First-principles data

Formula; Space group; Functional; Remark; Heat of formation [eV atom⁻¹]; lab value
HfZrMoZn; No. 99; MACE-MPA-0 (machine-learned potential); -; -0.19; -
AgSb2Te4; No. 166; optB88-vdW; -; -0.08; -
BaInAs; No. 62; r2SCAN meta-GGA; -; -1.02; -
Sc5PdGa4; No. 123; PET-OMAD-S (machine-learned potential); -; -0.70; -
SrAg4; No. 139; DFT (PBEsol); -; -0.11; -
TaRh2; No. 63; MACE-MPA-0 (machine-learned potential); -; -0.53; -
ScZnIn; No. 189; r²SCAN+SOC; doubtful: it includes the strain energy of another functional's geometry; -0.42; -
TaMnRh6; No. 123; MACE-MPA-0 (machine-learned potential); -; -0.37; -
tricalcium divanadate; No. 12; r2SCAN meta-GGA; -; -3.11; Ca3V2O8 (R3c): formation enthalpy -3782.5 kJ/mol (298 K)
ZrPtPdIn; No. 216; HSE06 hybrid DFT; doubtful: it includes the strain energy of another functional's geometry; -0.97; -
Na2BeGeCl6; No. 146; MACE-MPA-0 (machine-learned potential); -; -1.50; -
Zr2NbSe6; C2/m; DFT-LDA; doubtful: it includes the strain energy of another functional's geometry; -1.19; -
YAsS; No. 62; DFT (PBEsol); -; -1.66; -
Zr2Pt2Te2SSe5; Pm; r²SCAN+rVV10; -; -0.93; -
La3Al4Ge2; No. 12; rev-vdW-DF2; doubtful: it includes the strain energy of another functional's geometry; -0.66; -
HfPt2; I4/mmm; DFT (PBEsol); -; -1.01; -
VFe5S8; No. 6; DFT (PBEsol); -; -0.59; -
NbW2S3Se3; No. 8; r²SCAN+D3(BJ); -; -0.91; -
TaMo5Pt10; No. 71; HSE06 hybrid DFT; -; -0.27; -
ZrNbSn2Te8; Pm; BEEF-vdW; doubtful: it includes the strain energy of another functional's geometry; -0.32; -
Ga7Te10; R32; DFT-LDA; doubtful: it includes the strain energy of another functional's geometry; -0.26; formation enthalpy -958 kJ/mol, or -0.584 eV per atom (relying on a tabulated enthalpy of Ga₂Te₃, at 298 K, by the electromotive force method)
V2PtNi8; C2/m; WC; doubtful: it includes the strain energy of another functional's geometry; -0.22; -
NbNi4; No. 74; BEEF-vdW; doubtful: it includes the strain energy of another functional's geometry; -0.18; -
Co2VSiGe; No. 63; optB86b-vdW; doubtful: it includes the strain energy of another functional's geometry; -0.14; -